DFT results

At the DFT-PBE level, CdZnSSe [Pmm2] (uniaxially strained by -0.8% along [001]) shows a lowest optical phonon at the zone centre (negative if imaginary) of 60.11 cm⁻¹.

At the DFT-PBEsol level, CdMg4SSe4 [Imm2] shows a lowest optical phonon at the zone centre (negative if imaginary) of 41.64 cm⁻¹, a mean electronic relative permittivity of 5.042 and a long-wavelength refractive index (mean over directions) of 2.245.

According to DFT (LDA), Zr10AlGaPb6 [P-31m] has a calculated band gap of 0.00 eV.

At the DFT-PBEsol level, Sr2HfTiO6 [Amm2] (-0.8% (001) biaxial strain) shows an energy relative to the unstrained cell of 1.856 meV/atom and a mean in-plane stress, positive in tension of -2.682 GPa.

According to SCAN, ordered Al0.5In0.5N [R-3m] (uniaxially strained by +0.75% along [0001]) has a volume of 10.4 Å³/atom.

According to HSE06@PBE, matlockite-type SrFCl [P4/nmm] (+2.4% biaxial strain in the (001) plane, other dimensions held) has a calculated band gap of 7.37 eV.

According to WC, BaCd2P2 [P-3m1] (at the lattice parameters of BaCd2As2) has a calculated smallest direct gap of 0.333 eV. In the lab, unstrained BaCd2P2 (P-3m1) shows a band gap of 1.46 eV (powder, photoluminescence).

According to SevenNet-l3i5 (machine-learned potential), hexagonal Gd2O3 [P-3m1] (-0.5% biaxial strain in the (0001) plane) has an energy relative to the unstrained cell of 0.580 meV/atom and a mean in-plane stress, positive in tension of -1.301 GPa.

According to PET-OMAD-S (machine-learned potential), InScN2 [P-4m2] (on the lattice of InGaN2) has a lowest optical phonon at the zone centre (negative if imaginary) of 127.8 cm⁻¹.

According to SevenNet-l3i5 (machine-learned potential), KYMn2O6 [P-6m2] has a lowest optical phonon at the zone centre (negative if imaginary) of -268.2 cm⁻¹.

According to DFT-PBEsol, rutile GeO2 [P42/mnm] (started as rutile) has a static dielectric constant of 13.9. In the lab, GeO2 (P42/mnm) shows a static permittivity of 14.5 (single crystal, in the basal plane, infrared reflectance).

According to DFT-PBEsol, LaRu3As2 [P6/mmm] (+1.6% (0001) biaxial strain) has a strain normal to the (0001) plane of -1.366 %.